DFT results

GGA-PBEsol predicts that orthorhombic Fe$_5$Ga (Cmmm) (under biaxial strain of +1.6% in the (001) plane) has a volume per atom of 11 Å³ per atom.
HSE06+D3(BJ) predicts that HfPtSSe3 (Pm) has a volume per atom of 21 Å³ per atom.
EAM (force field) predicts that rhombohedral W$_3$Fe (R$\bar{3}$m) has a volume per atom of 15 Å³ per atom.
SevenNet-0 (machine-learned potential) gives Si2SnGe (Cc) a volume per atom of 24 Å³ per atom.
r²SCAN gives trigonal Fe$_2$CoIr$_6$ (P$\bar{3}$1m) (under biaxial strain of +1.5% in the (0001) plane) a volume per atom of 14 Å³ per atom.
GGA-PBEsol predicts that V4InGaC2 (P-6m2) has a volume per atom of 12 Å³ per atom.
GGA-PBEsol gives rhombohedral GaAl$_3$BP$_5$ (R3m) (under biaxial strain of -1% in the (0001) plane) a volume per atom of 18 Å³ per atom.
BLYP predicts that monoclinic Li$_3$PTeSe$_3$ (Cm) (under biaxial strain of -0.75% in the (100) plane) has a volume per atom of 26 Å³ per atom.
r²SCAN gives IrPtAg2Cu6 (Pm) a volume per atom of 13 Å³ per atom.
GGA-PBEsol gives tetragonal Ga$_5$As$_4$Sb (I$\bar{4}$) a volume per atom of 24 Å³ per atom.
PET-OMAD-S (machine-learned potential) predicts that GeSi2 (I-4m2) (+1.2% uniaxial strain along [001]) has a volume per atom of 21 Å³ per atom.
SevenNet-l3i5 (machine-learned potential) gives Al2B3P4Sb (R3m) a volume per atom of 16 Å³ per atom.
HSE gives BiSbV2O8 (P2) a volume per atom of 17 Å³ per atom.
MACE-MPA-0 (machine-learned potential) predicts that hexagonal ScZrAg$_4$Ga$_2$ (P$\bar{6}$m2) has a volume per atom of 19 Å³ per atom.
HSE06+D3(BJ) predicts that rhombohedral SnHfS$_4$ (R3m) has a volume per atom of 21 Å³ per atom.
MACE-MPA-0 (machine-learned potential) gives orthorhombic LaGaOSe$_2$ (Pbcm) a volume per atom of 21 Å³ per atom.
GGA-PBEsol gives tetragonal CaLaS$_2$ (P4/mmm) a volume per atom of 24 Å³ per atom.
GGA-PBEsol gives Ga$_{2}$AlInAs$_{4}$ (Amm2) a volume per atom of 24 Å³ per atom.
HISS gives tetragonal InRh$_2$NiC (P4/mmm) a volume per atom of 13 Å³ per atom.
r²SCAN gives B1 strontium monosulfide a volume per atom of 28 Å³ per atom. Experimentally, it has a volume of 27.26 Å³/atom (diffraction).
SevenNet-0 (machine-learned potential) predicts that ScCu5 (P6/mmm) has a volume per atom of 14 Å³ per atom.
rMS-RPBEl gives orthorhombic magnesium carbodiimide (MgCN$_2$) (Pnma) (P = 6 GPa) a volume per atom of 10 Å³ per atom.
SevenNet-l3i5 (machine-learned potential) gives rhombohedral trinickel boride (Ni$_3$B) (R$\bar{3}$c) a volume per atom of 10 Å³ per atom. In the lab, Ni3B (Pnma) shows a volume of 9.48 Å³/atom (293 K, diffraction).
HSE predicts that tetragonal MoCo$_4$Rh$_2$Ga (P4/mmm) has a volume per atom of 12 Å³ per atom.
HSE predicts that trigonal InSb$_2$ (P$\bar{3}$m1) has a volume per atom of 29 Å³ per atom.
PET-OMAD-S (machine-learned potential) gives rhombohedral Ca$_2$RuZn$_3$ (R$\bar{3}$m) a volume per atom of 18 Å³ per atom.
vdW-DF-cx predicts that tetragonal InSn (I4$_1$/amd) has a volume per atom of 27 Å³ per atom.
r²SCAN predicts that rhombohedral Sn$_4$Se$_3$Te (R$\bar{3}$m) has a volume per atom of 28 Å³ per atom.
GGA-PBEsol predicts that trigonal HfTiBS (P$\bar{3}$m1) has a volume per atom of 14 Å³ per atom.
MACE-MPA-0 (machine-learned potential) gives cubic NbCo$_4$Al (F$\bar{4}$3m) (+0.75% strain applied along the [001] axis) a volume per atom of 12 Å³ per atom.
GGA-PBEsol gives monoclinic NaAuS$_2$ (C2/m) a volume per atom of 23 Å³ per atom.
GGA-PBEsol gives cubic Sr$_2$TlTaO$_6$ (Fm$\bar{3}$m) a volume per atom of 14 Å³ per atom.